[r2SCAN+rVV10] BaS4W [I-4, #82]: enthalpy of formation = -1.2 eV per atom
[PBEsol] Si: the Si(001) surface with 1 As, 1 P, 1 Si and 2 H added, structure b76b90: energy referenced to the starting point = -0.80 eV
[DFT-r2SCAN] Ag2Y [I4/mmm, #139]: ρ = 7.94 g/cm3, energy above the convex hull of competing phases = -39 meV atom⁻¹, cohesive energy of the solid = 3.61 eV per atom, DOS at the Fermi level = 0.38 per eV per atom
[DD-RSH-CAM] BeCuSe2Tl [Cmme, #67]: calculated DD-RSH-CAM band gap = 1.82 eV
[DFT-r2SCAN] CdNTi2 [P63/mmc, #194]: ρ = 6.47 g/cm3, energy above the convex hull of competing phases = -16 meV atom⁻¹, cohesive energy of the solid = 4.92 eV per atom, DOS at the Fermi level = 0.48 per eV per atom
[DFT-r2SCAN] La4Ni2SnZn [I4/mcm, #140] (remark: the magnetic order is undecided): total magnetic moment per atom = 0.0 μ_B/atom
[DFT-r2SCAN] PRuTi [P-62m, #189]: total magnetic moment per atom = 0.0 μ_B/atom
[r2SCAN+rVV10] AuBO3 [P63/mmc, #194]: enthalpy of formation = -1.4 eV per atom
[HSE06+D3] MgGa2Se4 (magnesium gallium selenide) [P-42m, #111]: total magnetic moment per atom = 0.0 μ_B/atom
[the learned potential PET-MAD (on structures that it relaxed and DFT didn't)] Tl2CaO4 [Cmcm], ion: Ca, by: vacancy: calcium vacancy migration energy Em (machine-learning interatomic potential) = 1.51 eV
[DFT-PBE] Lu (lutetium) [P63/mmc, #194]: average volume per atom = 29 Å³/atom [measured: volume 29.50 Å³/atom (diffraction)]
[DFT-r2SCAN] As4Ba5Pd4 [Immm, #71]: energy above the convex hull of competing phases = 2 meV atom⁻¹, DOS at the Fermi level = 0.24 per eV per atom
[HSE06 defect energies in mass action] Al-doped 4H-SiC (10^20.68 cm⁻³) grown at 2200 °C with an anion share of 1: log10 hole carrier concentration (cm-3) = 20.24, log₁₀(compensating charge density/cm⁻³) = 19.14, chemical-potential supersaturation = 0.432 eV
[DFT-r2SCAN] (111) SbTe2Ti5 surface [I4/mcm, #140]: workfunction = 3.9 eV
[DFT-r2SCAN] BaSnF6 (barium hexafluorostannate) [R-3m, #166]: enthalpy of formation = -3.4 eV per atom
[r2SCAN+rVV10] Bi2S7Zr2 [R-3m, #166]: ρ = 5.10 g/cm3, energy above the convex hull of competing phases = 54 meV atom⁻¹, cohesive energy of the solid = 4.64 eV per atom
[r2SCAN+rVV10] Rb2Si12Yb5 [Immm, #71]: enthalpy of formation = -0.4 eV per atom
[DFT-r2SCAN] Al2LuO6Y [R3, #146]: total magnetic moment per atom = 0.0 μ_B/atom
[DFT-r2SCAN] B2CN2 [R3m, #160]: enthalpy of formation = -0.9 eV per atom
[DFT-r2SCAN] K2Li4O3 [I4/mmm, #139]: ρ = 2.48 g/cm3, cohesive energy of the solid = 3.51 eV per atom
[HSE06 with spin-orbit coupling] MgWO3 [P-1]: Eg,dir − Eg (HSE06+SOC) = 0.07 eV, decrease in the HSE06 bandgap on including SOC = -0.04 eV
[DFT-r2SCAN] Cu2Pt3Zn [Immm, #71]: enthalpy of formation = -0.3 eV per atom
[DFT-r2SCAN] LuAgTe2 [P3m1]: total magnetic moment per atom = 0.0 μ_B/atom
[RPBE] PdGa [P213], (100) surface: C adsorption energy (RPBE) = 4.11 eV, CH3 adsorption energy (RPBE) = 1.06 eV, RPBE adsorption energy difference ΔE_C − ΔE_CH3 = 3.05 eV